DFT results

compound	space group	case	method	remark	result	expt.
Hf3S8W	P-6m2	-	DFT (LDA)	-	density of states within about 0.4 eV of the Fermi level 0.235 states/eV per atom	-
ordered Ge0.3Si0.7	R3m	(0001) in-plane biaxial strain of +0.75%	DFT-HSE06	without LO-TO splitting	highest zone-center phonon 506 cm⁻¹	Ge0.3Si0.7 (alloy, Fd-3m): highest zone-centre phonon 499 cm⁻¹ (film, Raman)
CoMgRuTa	F-43m	constrained to the TaRuCoZn lattice	DFT-PBEsol	-	calculated band gap 0.0 eV	-
Cu2LaSb2Zr	P-3m1	-	r2SCAN+SOC	doubtful: the average over energy may be far from the value at the Fermi level itself, and can even change the other way	density of states within about 0.2 eV of the Fermi level 0.416 states/eV per atom	-
KAlSe2	R-3m	-	SCAN	-	formation energy -1.2 eV per atom	-
MgNi2Zr	P4/mmm	-	GAM	-	elastic Debye temperature 367.3 K	-
LiAgGa2Se4	I-4	-	DFT-PBEsol	doubtful	mean electronic relative permittivity 7.510; long-wavelength refractive index (mean over directions) 2.740	-
K2ScSbTe2S2	P2/m	-	DFT-PBEsol	doubtful	mean electronic relative permittivity 8.971; long-wavelength refractive index (mean over directions) 2.995	-
Fe2GaMn	Fm-3m	constrained to the MnFe2Si lattice	WC	-	density of states within about 0.2 eV of the Fermi level 0.365 states/eV per atom; mean Fermi velocity 1.666 10⁵ m/s; spin polarisation near the Fermi level 70.40 %; largest spin moment on one atom 2.102 μB	-
RhAg5	P4/mmm	-	DFT (LDA)	-	magnetic moment 0.1 μB per atom	-
B3As2Sb	Imm2	-2.4% biaxial strain in the (010) plane	DFT-HSE06	-	calculated band gap 1.1 eV	-
Y2LuAlO6	R-3	-	DFT-PBEsol	-	bulk modulus 144 GPa	-
Cd2S2Se3Zn3	R3m	(11-20) in-plane biaxial strain of -1%	Stillinger-Weber (force field)	-	energy relative to the unstrained cell 1.913 meV/atom; mean in-plane stress, positive in tension -1.306 GPa	-
W2Co	Cmmm	-	PET-OMat-S (machine-learned potential)	without LO-TO splitting	highest zone-center phonon 230 cm⁻¹	-
SrAl2O4	P6322	-	DFT-PBEsol	without LO-TO splitting	highest zone-center phonon 1013 cm⁻¹	-
MgCdZn2Te4	P-42m	-	HISS	-	calculated band gap 2.5 eV	-
Cu2HgS2Se2Si	Fmm2	-	DFT-r2SCAN	-	formation energy -0.4 eV per atom	-
CuLaS2	P3m1	sheared by +1.5% between the [0001] and [1-100] axes	DFT-HSE06	-	calculated smallest direct gap 3.014 eV; energy relative to the unstrained cell 0.312 meV/atom; shear stress 0.290 GPa	-
AlGaK2O4	P2/m	-	DFT-PBEsol	-	lowest optical phonon at the zone centre (negative if imaginary) 128.1 cm⁻¹; mean electronic relative permittivity 3.529; long-wavelength refractive index (mean over directions) 1.879	-
rock-salt MgSe	Fm-3m	ε_[001] = +1.2%, uniaxial	TASK	-	calculated smallest direct gap 5.045 eV	unstrained MgSe (zinc blende, F-43m): band gap 4.05 eV (300 K)
Ti3Au	Cmcm	on the lattice of Ti3Rh	DFT-r2SCAN	-	mean distance to the nearest neighbour 2.614 Å; mean distance from the Au site to its 8 nearest neighbours 2.714 Å	-
Pt3Ti5	P4/mmm	-	vdW-DF2	-	volume 17 Å³ per atom	-
RuY3Zn2	P4/mmm	-	vdW-DF-cx	-	volume 21 Å³ per atom	-
GaHfZn	Imma	-	optB86b-vdW	-	calculated band gap 0.0 eV	-